Simulation summary

Ga$_{5}$BN$_{4}$P$_{2}$ [P3m1, trigonal] | PET-OMAD-S (machine-learned potential) | formation energy: -0.41 eV per atom
GeSi2N4 [P21/m], +1% uniaxial strain along [010] | GFN1-xTB (tight binding) | m$_{h}$* (harmonic average over directions): 2.089 m0 | E(ε) − E(0): 1.072 meV atom⁻¹ | uniaxial stress (tension positive): 2.972 GPa
CsScCl$_{4}$ (cesium scandium chloride) [R$\bar{3}$m, rhombohedral] | GGA-PBEsol (remark: doubtful) | electron effective mass: 2.74 m0
CaZrCd4Sb4 [P2/m], -1% biaxial strain in the (001) plane | GGA-PBEsol | E(ε) − E(0): 1.438 meV atom⁻¹ | half-trace of the in-plane stress tensor (compression negative): -0.741 GPa
In$_{4}$Te$_{2}$SeS [P3m1, trigonal] | PET-OMat-S+D3(BJ) (machine-learned potential) | mean atomic volume: 31.5 Å³ per atom
BaHfC$_{2}$ (barium hafnium carbide) [R3m, rhombohedral] | GGA-PBEsol | formation energy: 0.81 eV per atom
Ca2YCr3O8 [P4/mmm] | PBE+U | lattice parameter a: 3.863 angstrom | unit cell dimension c: 11.67 angstrom
NbSiC$_{2}$ [R3m, rhombohedral] | DFT-LDA | D(E) averaged from about 0.2 eV below to about 0.2 eV above E$_{F}$: 0.460 states/eV per atom | ⟨v$_{F}$⟩: 3.456 10⁵ m/s | unscreened plasma energy averaged over polarisation directions: 3.858 eV | ħω_p,ab: 3.862 eV | Drude plasma frequency for light polarized along c: 3.849 eV | ⟨ρλ⟩ (orientational average): 13.63 10⁻¹⁶ Ω m²
CdMn$_{5}$S$_{6}$ (cadmium manganese sulfide) [C2/m, monoclinic] | GGA-PBE (remark: not the ground state) | magnetization M: 1.87 Bohr magnetons per atom
HfCrCN [P4/mmm, tetragonal] | MACE-MPA-0 (machine-learned potential) (remark: without LO-TO splitting) | highest phonon wavenumber at q = 0 (without LO–TO splitting): 594 cm-1
Sn$_{4}$GeS$_{3}$Te$_{2}$ [R3m, rhombohedral], +1% biaxial strain in the (0001) plane | GGA-PBE | calculated electronic band gap: 0.18 eV
Y4AlN5 [R-3m] | GGA-PBEsol | crystal density: 5.736 g cm⁻³ | avg. NN distance r$_{NN}$: 2.342 angstrom | lattice parameter a: 3.348 angstrom | unit cell dimension c: 40.50 angstrom | mean Y-site bond distance (CN = 6): 2.394 angstrom
TaNbP$_{2}$ (tantalum niobium phosphide) [P$\bar{6}$m2, hexagonal], at 16 GPa | r²SCAN (remark: without LO-TO splitting) | highest phonon wavenumber at q = 0 (without LO–TO splitting): 440 cm-1
ScGaBi$_{2}$O$_{6}$ (scandium gallium bismuth oxide) [R3, rhombohedral], +0.8% uniaxial strain along [11-20] | CHGNet 0.3.0 (machine-learned potential) | mean atomic volume: 13.2 Å³ per atom
GeTi$_{3}$O$_{8}$ [R3m, rhombohedral], +2.4% biaxial strain in the (0001) plane | DFT-LDA | electron effective mass: 1.23 m0
Mo$_{3}$TiCN$_{3}$ [P3m1, trigonal], +1.12% shear strain between [1-100] and [0001] | PET-MAD-S 1.6 (machine-learned potential) | E(ε) − E(0): 0.647 meV atom⁻¹ | shear stress: 1.901 GPa
ScSbSeTe$_{2}$ [R3m, rhombohedral], -1% biaxial strain in the (0001) plane | PBE+D3(BJ) | lattice parameter a: 4.016 angstrom | unit cell dimension c: 29.43 angstrom | crystal density: 6.072 g cm⁻³ | avg. NN distance r$_{NN}$: 2.852 angstrom | shortest Se nearest-neighbour distance: 2.776 angstrom | longest center-to-vertex distance in the Se coordination polyhedron: 3.115 angstrom
Zn$_{2}$PBr [P3m1, trigonal] | LAK | electron effective mass: 0.25 m0
Pt$_{6}$GeSi$_{2}$ [P$\bar{6}$, hexagonal], -1% uniaxial strain along [0001] | PET-OMat-S (machine-learned potential) | E(ε) − E(0): 0.516 meV atom⁻¹ | uniaxial stress (tension positive): -1.113 GPa
calcium orthoplumbate [Pbam, orthorhombic] | PET-OMAD-S (machine-learned potential) | mean atomic volume: 13.7 Å³ per atom; vs experiment: volume = 13.73 Å³/atom (diffraction)
La-In-Ga compound LaInGa [P$\bar{6}$m2, hexagonal], -0.75% biaxial strain in the (10-10) plane | PET-OMat-S (machine-learned potential) | mean atomic volume: 26.7 Å³ per atom
chromium mononitride [I4/mmm, tetragonal] | HSE | highest spin magnetic moment among all atomic sites: 2.699 μ_B; vs experiment: CrN (orthorhombic antiferromagnetic, Pnma): ordered moment = 2.36 μB (for Cr, neutron diffraction)
YScGaN$_{3}$ (yttrium scandium gallium nitride) [P3m1, trigonal], +1.5% biaxial strain in the (0001) plane | WC | m$_{h}$* (harmonic average over directions): 0.596 m0 | E(ε) − E(0): 6.596 meV atom⁻¹ | half-trace of the in-plane stress tensor (compression negative): 6.300 GPa
Cd$_{4}$S$_{3}$Se [P3m1, trigonal] | r2SCANh | calculated minimum vertical band gap: 1.701 eV
Pb$_{2}$SnTiO$_{6}$ (lead tin titanium oxide) [P4/mmm, tetragonal], at 6 GPa | WC | calculated minimum vertical band gap: 1.775 eV
Pb$_{3}$Si (lead silicide) [P$\bar{4}$m2, tetragonal] | SevenNet-0 (machine-learned potential) (remark: doubtful: it relaxed to a cell whose proportions differ from the given one's by over 8%) | B$_{0}$: 28 GPa
Mg$_{2}$ZnO$_{3}$ (magnesium zinc oxide) [P$\bar{3}$m1, trigonal], +2.4% biaxial strain in the (0001) plane | GGA-PBE | mean atomic volume: 10.2 Å³ per atom
tungsten disulphide [P6$_{3}$/mmc, hexagonal], +1% uniaxial strain along [11-20] | PBE+D3(BJ) | E(ε) − E(0): 1.270 meV atom⁻¹ | uniaxial stress (tension positive): 2.308 GPa
CdSn$_{2}$SeTe$_{2}$ [P3m1, trigonal], on the lattice of Sn2GeSeTe2 | rSCAN (remark: doubtful) | D(E) averaged from about 0.2 eV below to about 0.2 eV above E$_{F}$: 0.051 states/eV per atom
YIn$_{2}$N$_{3}$ (yttrium indium nitride) [C2/c, monoclinic], -1.5% biaxial strain in the (001) plane | GGA-PBEsol | mean atomic volume: 12.9 Å³ per atom
Mn3ZnO4 [R-3m] | PW91 | magnetization M: 1.77 Bohr magnetons per atom
Ruddlesden–Popper V$_{3}$Sr$_{4}$O$_{10}$ | DFT-LDA | magnetization M: 0.04 Bohr magnetons per atom